Calculations on CaTaN$_{2}$ (space group R$\bar{3}$m) with DFT (PBEsol) yield a bulk modulus of 215 GPa.

With r2SCAN meta-GGA, we obtain for Rb$_{3}$AuSi$_{4}$ (space group Pmmn) a bulk modulus of 23 GPa.

Calculations on V$_{2}$GeN (space group P6$_{3}$/mmc) with r2SCAN meta-GGA yield a bulk modulus of 160 GPa.

With r2SCAN meta-GGA, we obtain for Ti$_{3}$TcRh$_{2}$ (space group P4/mmm) a bulk modulus of 210 GPa.

With r2SCAN meta-GGA, we obtain for Ru3Al2Si (space group Immm) a bulk modulus of 245 GPa.

Calculations on Ca$_{4}$TiN$_{4}$ (space group P$\bar{1}$) with r2SCAN+rVV10 yield a bulk modulus of 99 GPa.

Calculations on SrGa12O19 (space group P63mc) with r2SCAN meta-GGA yield a bulk modulus of 189 GPa.

Calculations on Sc$_{3}$AgGa$_{2}$ (space group P$\bar{3}$m1) with r2SCAN meta-GGA yield a bulk modulus of 87 GPa.

With r2SCAN meta-GGA, we obtain for AgMg$_{2}$GaSe$_{4}$ (space group Pmn2$_{1}$) a bulk modulus of 52 GPa.

Calculations on Ca$_{2}$Rh$_{2}$Al (space group C2/c) with r2SCAN meta-GGA yield a bulk modulus of 78 GPa.

Calculations on cubic BaRuO$_{3}$ with r2SCAN meta-GGA yield a bulk modulus of 176 GPa.

Calculations on Ti$_{4}$Ni$_{3}$ (space group R$\bar{3}$) with r2SCAN meta-GGA yield a bulk modulus of 152 GPa.

With r2SCAN meta-GGA, we obtain for CaAgPO$_{4}$ (space group Cmcm) a bulk modulus of 103 GPa.

Calculations on La$_{3}$IrSn (space group Pnma) with r2SCAN meta-GGA yield a bulk modulus of 54 GPa.

Calculations on Mn$_{2}$Co$_{3}$Al (space group Cmmm) with r2SCAN meta-GGA yield a bulk modulus of 197 GPa.

Calculations on wolframite-type NiWO$_{4}$ with r2SCAN meta-GGA yield a bulk modulus of 175 GPa. In the lab, it shows a bulk modulus of 137 GPa (monoclinic wolframite, powder, high-pressure synchrotron XRD).